Nb4ZnAlC2 (P-6m2) / DFT (r2SCAN) / a-axis lattice constant 3.129 angstrom / lattice parameter c 13.77 angstrom
V4AgTe8 (I-4m2) / DFT (PBEsol) / a-axis lattice constant 7.690 angstrom / lattice parameter c 10.91 angstrom
YFe4Si2 (P42/mnm) / DFT (PBEsol) / a-axis lattice constant 6.999 angstrom / lattice parameter c 3.685 angstrom / density 6.778 g/cc / nearest-neighbor distance averaged over all atoms 2.390 angstrom / shortest nearest-neighbor distance 2.326 angstrom [lab value: a = 7.179, c = 3.777 Å (polycrystal, 100 K, neutron powder diffraction)]
Cu3Sn (P63/mmc), Ge replacing Cu, 1/18 substitution / DFT (r2SCAN) / a-axis lattice constant 5.620 angstrom / lattice parameter c 4.223 angstrom / average distance from the dopant site to its 12 nearest neighbors 2.790 angstrom / volumetric strain based on volume per atom 2.855 %
pyrite-type PbO2, Se replacing Pb, 1/8 substitution / DFT (r2SCAN) / a-axis lattice constant 5.351 angstrom / average distance from the dopant site to its 6 nearest neighbors 1.864 angstrom / volumetric strain based on volume per atom -1.055 %
pyrite-type SnO2 (Pa-3), Ca substituting for Sn, 1 in 16 / DFT (r2SCAN) / a-axis lattice constant 5.131 angstrom / average distance from the dopant site to its 6 nearest neighbors 2.266 angstrom / volumetric strain based on volume per atom 1.793 %
Zr2CoSi (Pmc21) / DFT (r2SCAN) / a-axis lattice constant 3.781 angstrom / lattice parameter b 5.331 angstrom / lattice parameter c 6.842 angstrom
Cs2LiMnH6 (P-3m1) / DFT (r2SCAN) / a-axis lattice constant 6.206 angstrom / lattice parameter c 4.890 angstrom
LaY4Ag (P4/mmm), Cd substituting for Ag, 1 in 4 / DFT (r2SCAN) / a-axis lattice constant 3.637 angstrom / lattice parameter c 14.12 angstrom / average distance from the dopant site to its 8 nearest neighbors 3.189 angstrom / volumetric strain based on volume per atom 0.585 %
CuTi4InSe8 (I-4m2) / DFT (r2SCAN) / a-axis lattice constant 7.601 angstrom / lattice parameter c 10.75 angstrom
Pd6CuSn2 (P42/mnm), In replacing Pd (13-fold site), 1/24 substitution / DFT (r2SCAN) / a-axis lattice constant 8.210 angstrom / lattice parameter c 4.226 angstrom / average distance from the dopant site to its 13 nearest neighbors 2.871 angstrom / volumetric strain based on volume per atom 1.482 %
NiBiSe (P213) / DFT (r2SCAN) / a-axis lattice constant 6.220 angstrom [lab value: a = 6.214 Å]
Cu2InS3 (Cm) / DFT (r2SCAN) / a-axis lattice constant 6.604 angstrom / lattice parameter b 11.55 angstrom / lattice parameter c 3.825 angstrom / density 4.721 g/cc / nearest-neighbor distance averaged over all atoms 2.312 angstrom / avg. distance from In to its 4 NNs 2.483 angstrom
In2Ga2N3As (R3m), Zn replacing In (4-fold site), 1/8 substitution / DFT (r2SCAN) / a-axis lattice constant 3.513 angstrom / lattice parameter c 35.31 angstrom / average distance from the dopant site to its 4 nearest neighbors 2.084 angstrom / volumetric strain based on volume per atom -2.206 %
ordered W0.5Mo0.5STe (P-3m1), Br replacing Te (site 2 of 2), 6.25% Br doping / r2SCAN+rVV10 / a-axis lattice constant 3.326 angstrom / lattice parameter c 26.90 angstrom / average distance from the dopant site to its 3 nearest neighbors 2.618 angstrom / volumetric strain based on volume per atom -0.366 %
Co3Si7 (Im-3m) / hybrid DFT (HSE06) / a-axis lattice constant 7.868 angstrom
Fe6B2Ge (Immm), Al substituting for B (next to 1 B and 8 Fe), 1 in 8 / DFT (PBEsol) / a-axis lattice constant 6.647 angstrom / lattice parameter b 6.957 angstrom / lattice parameter c 7.810 angstrom / average distance from the dopant site to its 9 nearest neighbors 2.276 angstrom / volumetric strain based on volume per atom 3.497 %
Hf4Ti2OsRu (P4/mmm) / DFT (r2SCAN) / a-axis lattice constant 3.220 angstrom / lattice parameter c 7.077 angstrom / density 12.46 g/cc / nearest-neighbor distance averaged over all atoms 2.838 angstrom / avg. distance from Ru to its 8 NNs 2.790 angstrom / avg. distance from Os to its 8 NNs 2.790 angstrom
Sr2Cu2Zn (Immm) / DFT (r2SCAN) / a-axis lattice constant 4.258 angstrom / lattice parameter b 6.090 angstrom / lattice parameter c 9.543 angstrom / density 4.935 g/cc / nearest-neighbor distance averaged over all atoms 2.776 angstrom / shortest nearest-neighbor distance 2.465 angstrom
Ti2C, slab model of the (100) surface, ~10 Å thick / DFT (PBEsol) / a-axis lattice constant 3.086 angstrom / lattice parameter b 5.041 angstrom / nearest-neighbor distance averaged over all atoms 2.078 angstrom / geometric thickness (center to center of the outermost atoms) 8.877 angstrom
In3Bi3S8 (R-3m) / DFT (r2SCAN) / a-axis lattice constant 8.176 angstrom / lattice parameter c 19.48 angstrom
YTiSi2O7 (C2), H substituting for O (site 2 of 4), 7.14% H / DFT (r2SCAN) / a-axis lattice constant 6.656 angstrom / lattice parameter b 8.645 angstrom / lattice parameter c 4.683 angstrom / average nearest-neighbor distance at the doped site 1.530 angstrom / volumetric strain based on volume per atom 1.553 %
ordered Ga0.5Al0.5P0.5As0.5 (Pmm2), Zn replacing Al, 1/8 substitution / DFT (r2SCAN) / a-axis lattice constant 3.928 angstrom / lattice parameter b 3.933 angstrom / lattice parameter c 5.566 angstrom / average distance from the dopant site to its 4 nearest neighbors 2.398 angstrom / volumetric strain based on volume per atom -0.243 %
ScAg4 (I4/m) / DFT (r2SCAN) / a-axis lattice constant 6.607 angstrom / lattice parameter c 4.064 angstrom [lab value: a = 6.574, c = 4.069 Å (diffraction)]
Zn2BiVO6 (P-1) / hybrid DFT (HSE06) / a-axis lattice constant 5.782 angstrom / lattice parameter b 6.865 angstrom / lattice parameter c 6.950 angstrom [lab value: a = 5.729 Å (powder XRD, on the paper's own axes)]
Y4S3O4 (Amm2) / DFT (r2SCAN) / a-axis lattice constant 8.151 angstrom / lattice parameter b 3.776 angstrom / lattice parameter c 12.08 angstrom
Sc4SbTe3 (Cmmm) / DFT (r2SCAN) / a-axis lattice constant 8.338 angstrom / lattice parameter b 11.78 angstrom / lattice parameter c 4.162 angstrom
Ag3VF8 (C222) / DFT (PBEsol) / a-axis lattice constant 5.614 angstrom / lattice parameter b 10.79 angstrom / lattice parameter c 7.092 angstrom
Sc6ZnTe2 (P-62m), Ti substituting for Sc (12-fold site), 1 in 18 / DFT (r2SCAN) / a-axis lattice constant 7.708 angstrom / lattice parameter c 3.854 angstrom / average distance from the dopant site to its 12 nearest neighbors 3.098 angstrom / volumetric strain based on volume per atom -1.120 %
Na4TiO4 (P-1) / DFT (r2SCAN) / a-axis lattice constant 5.728 angstrom / lattice parameter b 5.740 angstrom / lattice parameter c 8.650 angstrom
BaAu6Si8 (R-3), Ga replacing Si (6-fold site), 1/16 substitution / DFT (r2SCAN) / a-axis lattice constant 9.081 angstrom / lattice parameter c 12.19 angstrom / average distance from the dopant site to its 6 nearest neighbors 2.557 angstrom / volumetric strain based on volume per atom 0.780 %
W2Mo13 (P-1) / DFT (r2SCAN) / a-axis lattice constant 5.226 angstrom / lattice parameter b 7.051 angstrom / lattice parameter c 7.054 angstrom / density 11.41 g/cc / nearest-neighbor distance averaged over all atoms 2.726 angstrom / shortest nearest-neighbor distance 2.726 angstrom